Calculations on trigonal Bi$_3$GeInTe$_7$ [P3m1] (at 2 GPa) with rVV10 yield a length of lattice vector a of 4.374 Å, a lattice constant c of 23.49 Å, a mass density of 7.286 g/cm³, a mean nearest-neighbour distance of 3.056 Å, a shortest Ge–neighbor distance in the first coordination shell of 3.007 Å and a longest Ge bond length in the first coordination shell of 3.028 Å. With revPBE, we obtain for CaF2-type nickel disilicide a V/N of 13.7 Å^3/atom. In the lab, NiSi2 (Fm-3m) shows a volume of 13.17 Å³/atom (diffraction). With PET-MAD-S 1.6 (machine-learned potential), we obtain for monoclinic AgO$_4$PRb$_2$ [P2$_1$/m] a V/N of 16.6 Å^3/atom. With DFT (PBE), we obtain for monoclinic Al$_2$Cd$_2$InO$_8$Sc [Pm] a length of lattice vector a of 5.798 Å, a unit-cell parameter b of 3.335 Å, a lattice constant c of 9.197 Å, a mass density of 5.418 g/cm³, a mean nearest-neighbour distance of 2.002 Å and an interaxial angle β in the conventional cell of 102.4 °. With DFT (PBE), we obtain for hexagonal In$_2$La$_2$LiZn [P-6m2] (at the lattice parameters of LiGd$_2$ZnIn$_2$) a mean nearest-neighbour distance of 2.948 Å and a ⟨d$_{NN}$⟩ (La site, 14-fold coordination) of 3.349 Å. With PET-OMAD-S (machine-learned potential), we obtain for chalcopyrite copper gallium telluride ((001) plane strained biaxially by -1.6%) an E$_{strained}$ − E$_{unstrained}$ of 2.758 meV/atom and an average in-plane stress (tensile positive) of -1.054 GPa. With DFT (PBE), we obtain for Al6As5Sb [P3m1] (+1% biaxial strain in the (0001) plane, other dimensions held) a calculated minimum direct energy gap of 0.584 eV. Calculations on WS3 [Pm-3m] with PET-OMat-S (machine-learned potential) (remark: doubtful: it includes the strain energy of another functional's geometry) yield an E$_f$ of 0.00 eV/atom. Calculations on hexagonal ordered Hf$_{0.5}$Ti$_{0.5}$B$_2$ [P6/mmm] ([0001] axis strained uniaxially by +1.2%) with DFT (PBEsol) yield a density of states N(E) averaged over approximately E$_F$ ± 0.2 eV of 0.122 states/eV per atom, an E$_{strained}$ − E$_{unstrained}$ of 1.668 meV/atom and a σ$_{uniaxial}$ (tensile > 0) of 5.018 GPa. With DFT (PBE), we obtain for a 2D form of S$_4$Se$_2$W$_3$ (uniaxial strain of -3% parallel to the shortest primitive vector) (remark: doubtful) an ionisation energy of 5.09 eV. With DFT (PBEsol), we obtain for BaMn2P2 [I4/mmm] a mass density of 5.788 g/cm³, a mean nearest-neighbour distance of 2.451 Å, a length of lattice vector a of 3.753 Å, a lattice constant c of 12.60 Å and a ⟨d$_{NN}$⟩ (Mn site, 4-fold coordination) of 2.245 Å. With DFT (PBEsol), we obtain for monoclinic PbS$_2$Sn [Cm] ((010) plane strained biaxially by -3%) a longest Sn bond length in the first coordination shell of 2.887 Å and a strain perpendicular to the (010) plane of 2.480 %. With PET-OMat-S (machine-learned potential), we obtain for trigonal CuMgTe$_2$ [P3m1] an E$_f$ of -0.38 eV/atom. Calculations on trigonal Al$_2$In$_2$N$_6$ScY [P3m1] (uniaxial ε_[0001] = +1%, ε$_⊥$ = 0) with DFT (PBEsol) yield a calculated minimum direct energy gap of 1.808 eV. With DFT (PBEsol), we obtain for BiGaO3 [R-3c] a calculated E$_g$ of 2.43 eV. Calculations on Rh6PbGe [P-6m2, hexagonal] ((0001) in-plane biaxial strain of -1.2%) with SevenNet-0 (machine-learned potential) yield an E$_{strained}$ − E$_{unstrained}$ of 3.179 meV/atom and an average in-plane stress (tensile positive) of -2.825 GPa.